Compound  Space group  Case  experiment  Method  Remark  Result
CsAlO2  Fd-3m, no. 227  +2% equibiaxial strain in (001)  unstrained CsAlO2 (Fd-3m): volume 16.60 Å³/atom (diffraction)  GGA-PBE  -  average volume per atom 17.7 Å³ per atom
In3As2Sb  Cm, no. 8  Cm ordered phase, 44% dissimilar pairs  -  PET-OMAD-S (machine-learned potential)  -  E_form -0.14 eV atom⁻¹
MoCr3O8  P2/m, no. 10  -1.6% uniaxial strain parallel to [001]  -  PET-OMat-S (machine-learned potential)  -  average volume per atom 10.5 Å³ per atom
ScGaP2O8  P-4, no. 81  -1% equibiaxial strain in (001)  -  GGA-PBEsol  -  strain perpendicular to the (001) plane 0.627 %
Sc2Ga2AlN5  R3m  on the lattice of Sc2In2AlN5  -  r2SCAN+rVV10  -  reciprocal of the direction-averaged inverse hole effective mass 0.677 m_0
Nb  Im-3m  -  volume 18.07 Å³/atom (diffraction)  GGA-PBE  -  average volume per atom 18.1 Å³ per atom
InSnTe2  P4/mmm  +1% biaxial strain in the (001) plane, other dimensions held  -  r²SCAN  -  nearest-neighbor distance averaged over all atoms 3.142 Å; shortest Te–X distance (X in the first shell) 3.142 Å; longest Te–X distance (X = first-shell neighbor) 3.189 Å
Hg  P6/mmm  +1.6% uniaxial strain along [0001], other dimensions held  -  r²SCAN  -  nearest-neighbor distance averaged over all atoms 3.181 Å; shortest Hg–X distance (X in the first shell) 3.144 Å; longest Hg–X distance (X = first-shell neighbor) 3.540 Å
cubic Mn3Ga  Fm-3m, no. 225  -  Mn3Ga (I4/mmm): ordered moment 3 μB (powder, for Mn, neutron diffraction)  r²SCAN  not the ground state  near-Fermi-level density of states (DOS, window half-width ≈ 0.2 eV) 0.586 states/eV per atom; average Fermi velocity 2.496 10⁵ m/s; DOS spin polarization near E_F 62.07 %; maximum atom-resolved spin moment 2.929 Bohr magnetons
LiSbS2  P-3m1, no. 164  -  -  PET-MAD-S 1.6+D3(BJ) (machine-learned potential)  -  min. optical phonon freq. at Γ (imag. as negative) 69.11 cm^-1
ordered GeS0.5Se0.25Te0.25  Cm, no. 8  -  -  PET-OMAD-S (machine-learned potential)  -  average volume per atom 22.1 Å³ per atom
ordered MoS0.25Se0.25Te1.5  P3m1, no. 156  +1.5% uniaxial strain parallel to [11-20]  -  rev-vdW-DF2  -  unit-cell edge length a 3.463 Å; cell length c 27.33 Å; ρ_calc 7.310 g/cm3; nearest-neighbor distance averaged over all atoms 2.649 Å; shortest Se–X distance (X in the first shell) 2.564 Å; longest Se–X distance (X = first-shell neighbor) 2.575 Å
InAlO3  C2/m  -  -  MACE-MPA-0 (machine-learned potential)  without LO-TO splitting  highest phonon wavenumber at q = 0 (without LO–TO splitting) 741 cm^-1
ordered ZrSe1.5Te0.5  Cm, no. 8  -1% equibiaxial strain in (100)  -  DFT-LDA  doubtful  near-Fermi-level density of states (DOS, window half-width ≈ 0.2 eV) 0.173 states/eV per atom
InBSb2  P3m1, no. 156  -  -  PET-OMat-S (machine-learned potential)  -  modulus of rigidity (Hill average) 15.38 GPa; aggregate Young's modulus Y (VRH) 41.47 GPa; elastic stiffness constant C11 57.80 GPa; elastic stiffness constant C12 24.88 GPa; elastic stiffness constant C13 50.53 GPa; elastic stiffness constant C33 98.53 GPa
VNiGeSi  Pm, no. 6  -  -  DFT-LDA  -  near-Fermi-level density of states (DOS, window half-width ≈ 0.2 eV) 0.468 states/eV per atom